DFT results

AlBiSr2S5 (space group Pnma), (100) slab
functional: r²SCAN+rVV10
surface energy: 0.47 J/m2

orthorhombic InLaO3
functional: r2SCAN
volume: 14.1 Å³/atom
measured: volume 13.97 Å³/atom (295 K, diffraction)

Cs2Ge2SiO7 (space group P1), (001) slab
functional: r²SCAN+rVV10
surface energy: 0.28 J/m2

AlInTe2 (space group P63mc)
functional: r²SCAN+rVV10
density: 4.95 g/cm³
energy above competing phases: 22 meV/atom
cohesive energy: 3.28 eV/atom

Sn2Se3 (space group Pnma)
functional: r²SCAN+rVV10
energy of formation: -0.45 eV/atom

AlTaO4 (space group Cmmm)
functional: PBE0
energy of formation: -3.01 eV/atom

La3AsN (space group R-3)
functional: r2SCAN
remark: the magnetic order is undecided
largest atomic moment: 0.13 μB
magnetisation: 0.13 T
size of the spin polarisation at Fermi level: 37 %

GeSbI (space group R-3m)
functional: r²SCAN+D4
bulk modulus: 23 GPa

Mg3Y4Si2 (space group P2/m), N_i center
functional: r2SCAN
binding energy of one added N atom: 3.01 eV
volume that one added N atom takes up: -0.9 Å³
change of the cell's net moment with one N atom added: 0.00 μB

WLa2O6 (space group P212121)
functional: r2SCAN
remark: without LO-TO splitting
top optical phonon: 841 cm-1

ZrSc3P4 (space group Cmmm), slab: large
functional: r2SCAN
adsorption energy of O by r2SCAN: 0.24 eV

In4Ag27P (space group Pm-3m)
functional: r2SCAN
density: 9.94 g/cm³
energy above competing phases: 50 meV/atom
cohesive energy: 2.82 eV/atom
states at Fermi level: 0.28 per eV per atom

tetragonal TiPbO3 (space group P4mm)
functional: r2SCAN
energy of formation: -2.54 eV/atom
measured: formation enthalpy -1198.7 kJ/mol (macedonite, 298.15 K)

Mn4BBi2 (space group I4/mcm)
functional: r2SCAN
net moment: 1.97 μB/atom

Al3Pm (space group R-3m)
functional: r2SCAN
energy of formation: -0.46 eV/atom

MoCu2Te4 (space group I-42m)
functional: r²SCAN+rVV10
density: 6.31 g/cm³
energy above competing phases: 53 meV/atom
cohesive energy: 3.59 eV/atom